Sn2SeO5 (P-421c) was studied in DFT (r2SCAN), where its V/N equals 17.9 A^3/atom.
ferrocene (C₁₀H₁₀Fe) (P2₁/c) (P = 3 GPa) was studied in HSE06+D3(BJ), where its V/N equals 7.6 A^3/atom.
monoclinic ordered Hf₀.₅Zr₀.₅Ga (C2) ((100)-plane biaxial strain: -4.5%) was studied in DFT (r2SCAN), where its V/N equals 17.6 A^3/atom.
Within DFT (PBEsol), tetragonal AlIn₂YN₄ (I4/mmm) is found to have a V/N of 12.1 A^3/atom.
Within DFT (PBEsol), hexagonal NiFeSb (P6̄2m) (remark: not the ground state) is found to have a V/N of 14.5 A^3/atom.
Within rev-vdW-DF2, orthorhombic PtBr₂I₂ (Cmmm) is found to have a V/N of 30.0 A^3/atom.
Within DFT (PBEsol), monoclinic Sn₃Rh₇ (C2/m) is found to have a V/N of 15.3 A^3/atom.
tetragonal Sn₄AgCo₁₅ (P4/mmm) was studied in HISS (remark: doubtful), where its V/N equals 14.6 A^3/atom.
Within DFT (PBEsol), monoclinic Sr₂Cs₂STe₂ (C2/m) is found to have a V/N of 44.7 A^3/atom.
SrBaZrVO6 (F-43m) was studied in PET-OMat-S (machine-learned potential), where its V/N equals 13.6 A^3/atom.
trigonal MnCs₂F₆ (P3̄m1) was studied in mBEEF, where its V/N equals 18.8 A^3/atom.
wurtzite InN (P63mc) was studied in PET-OMat-S+D3(BJ) (machine-learned potential), where its V/N equals 15.8 A^3/atom. In the lab, it shows a volume of 15.39 Å³/atom (diffraction).